When the (100) surface of SrScSn (P4/nmm) (9.5 Å film) is calculated with r2SCAN, the ionization energy is 3.00 eV.
We ran PET-OMat-S (machine-learned potential) on Ti2WB2 (P4/mbm) and found that its volume is 11.6 Å³ per atom.
When a vanadium dopant on an Al site (6-fold site) in δ-Pd2Al3 (substituted fraction x = 1/18) is calculated with PBEsol, the substitution energy is 2.39 eV.
We ran r2SCAN on Pt substituting for Pd in RuPdP (F-43m) (1 in 8) and found that its density of states within about 0.4 eV of the Fermi level is 0.422 states/eV per atom.
In experiments on undoped CrSi2 (P6222), the band gap is 0.35 eV. We ran TASK on W substituting for Cr in C40 CrSi2 (P6222) (1 in 9) and found that its calculated widest gap near the Fermi level is 0.527 eV and its calculated gap between filled and empty levels is 0.527 eV.
When the neutral La vacancy in LaAg5 (F-43m) (La-rich case, periodic cell with 24 atoms) is calculated with HSE06 (remark: doubtful: it includes the strain energy of another functional's geometry), the formation energy is 3.02 eV.
We ran PET-OMAD-S (machine-learned potential) on MgPb3Sn2Se6 (P3m1) and found that its elastic constant C44 is 40.51 GPa and its Poisson's ratio (Hill average) is 0.294.
When neutral Ni on the Cu site in Ru2NiCuAl2 (P4mm) (24-site supercell) is calculated with HSE06, the density of states within about 0.4 eV of the Fermi level is 0.575 states/eV per atom.
When Na3AsS4 (Pmn21) is calculated with PET-OMAD-S (machine-learned potential), the formation energy is -0.71 eV per atom.
We ran PBEsol on the neutral vanadium vacancy (site 2 of 3) in TiV3C2P2 (P3m1) (32-site supercell, all Δμ = 0 relative to the elemental phases) and found that its formation energy is 4.35 eV.
We ran HSE06 on an ordered Si0.5Sn0.5(110) slab (I2_13) (slab thickness 10.1 Å, H-passivated) and found that its calculated band gap is 0.51 eV.
We ran HSE06 on a HfB(001) slab (Cmcm) (film thickness 9.6 Å) (remark: doubtful: it includes the strain energy of another functional's geometry) and found that its surface energy is 2.92 J/m².
We ran HSE06 on ordered Sr1.5Ca0.5AuP (Cm) and found that its calculated band gap is 1.03 eV.
When a FeNi2(001) slab (Cmcm) (film thickness 3.5 Å) is calculated with PBEsol, the work function is 4.81 eV.
When SrY2O4 (Cmcm) is calculated with PBEsol, the formation energy is -3.39 eV per atom.
When In substituting for Sn in SnGe3 (I-42d) (1 in 8) is calculated with r2SCAN, the lattice constant a is 5.905 Å, the lattice constant c is 11.77 Å, the mean distance from the doped site to its 4 nearest neighbours is 2.619 Å and the change in volume per atom is -0.080 %.